DFT results

| crystal | symmetry | system | method | result | expt. |
|---|---|---|---|---|---|
| wurtzite LiCl | - | - | hybrid DFT (HSE06) | calculated widest DOS gap near the Fermi level EF 7.274 eV; calculated E_gap (HOMO-LUMO) 7.274 eV | LiCl (rock salt, Fm-3m): band gap 9.4 eV (mostly low-temperature values) |
| rutile SnO2 | P42/mnm | N substituting for O, 1 in 16 | PBE0@PBE | calculated widest DOS gap near the Fermi level EF 3.466 eV; calculated E_gap (HOMO-LUMO) 3.466 eV; net μ_spin per cell 1 μB; max. atomic spin moment ms 0.308 μB | undoped SnO2 (tetragonal, P42/mnm): band gap 3.6 eV |
| trigonal Mg4TiSiO8 | P3m1, trigonal | - | DFT (r2SCAN) | calculated widest DOS gap near the Fermi level EF 5.157 eV; calculated E_gap (HOMO-LUMO) 5.157 eV | - |
| cubic CaIn2O4 | Fd-3m, cubic | - | PBE0@PBE | calculated widest DOS gap near the Fermi level EF 4.294 eV; calculated E_gap (HOMO-LUMO) 4.294 eV | CaIn2O4 (Pnma): band gap 3.2 eV (powder, approximate, RuO2-loaded photocatalyst) |
| trigonal SnGe2SeTe2 | P3m1, trigonal | - | hybrid DFT (HSE06) | calculated widest DOS gap near the Fermi level EF 0.491 eV; calculated E_gap (HOMO-LUMO) 0.491 eV | - |
| Si2N2O | Cmc21 | neutral Cu interstitial, 30-atom cell | BLYP+D3(BJ) | calculated widest DOS gap near the Fermi level EF 2.110 eV; calculated E_gap (HOMO-LUMO) 0.000 eV | - |
| triclinic Mo2S3Se | P-1, triclinic | - | PBE+D3(BJ) | calculated widest DOS gap near the Fermi level EF 0.712 eV; calculated E_gap (HOMO-LUMO) 0.712 eV | Mo2S3Se (alloy, P63/mmc): optical gap 1.79 eV (1 layer, photoluminescence) |
| rock-salt BaSe | Fm-3m, cubic | neutral point defect O_i, 32-atom cell | DFT-PBEsol | calculated widest DOS gap near the Fermi level EF 1.885 eV; calculated E_gap (HOMO-LUMO) 1.885 eV | undoped BaSe (Fm-3m): band gap 3.7 eV |